Computed values

CdZn3S3Se (Cm), on the lattice of MgZn3S3Se by PBEsol -> calculated lowest direct bandgap 1.465 eV
ZnCdSeTe (P3m1, No. 156) by HSE06 -> calculated lowest direct bandgap 1.709 eV
NaClF6 (R-3m) by LDA -> calculated lowest direct bandgap 2.901 eV
RhTeCl (C2/m, No. 12) by evGW0@PBEsol -> calculated lowest direct bandgap 1.308 eV; vs experiment: band gap 0.7 eV (295 K, transmission EELS excitation onset)
K4Cd4As2BiSb (I4mm, No. 107), (110)-plane biaxial strain: -3.6%, cell clamped out of plane by HSE06 -> calculated lowest direct bandgap 0.597 eV, ΔE vs. the undeformed cell 17.60 meV atom⁻¹, mean in-plane normal stress in the tension-positive convention -2.850 GPa
Sr2SiPtO6 (I4/m) by WC -> calculated lowest direct bandgap 0.460 eV
BeGa2SiN4 (I-42m, No. 121) by PBEsol -> calculated lowest direct bandgap 3.405 eV
MgGeO3 (magnesium metagermanate) (P21/m, No. 11), uniaxial strain ε = -3% along [010] by SCAN0 -> calculated lowest direct bandgap 6.565 eV; vs experiment: unstrained MgGeO3 (Pbca): optical gap 5.68 eV (polycrystal, 295 K, diffuse reflectance)
Sr3Sb2O4Te2 (R-3m) by HISS+SOC -> calculated lowest direct bandgap 2.068 eV
Pb2Zn3S5 (R3m, No. 160), at 3 GPa by r2SCAN -> calculated lowest direct bandgap 1.185 eV
half-Heusler TiPtGe, strained +1.2% in shear between [001] and [110] by HSE06 -> calculated lowest direct bandgap 2.546 eV, hole effective mass (harmonic mean over directions) 0.583 m0, ΔE vs. the undeformed cell 0.741 meV atom⁻¹, stress in shear 1.136 GPa
anti-K2NiF4-type K4OBr2, uniaxial strain ε = +2% along [110] by PBEsol -> calculated lowest direct bandgap 0.994 eV
CdI2-type SiS2 (P-3m1) by r²SCAN+D3(BJ) -> calculated lowest direct bandgap 2.347 eV
C2H18CdN2O12S2 (P-1, No. 2), at 1 GPa by B3LYP+SOC -> calculated lowest direct bandgap 6.953 eV
Al2NbVO8 (Pmma, No. 51) by GLLB-SC -> calculated lowest direct bandgap 4.914 eV
Y4LaIn3O12 (P-1, No. 2) by MN12-SX -> calculated lowest direct bandgap 3.734 eV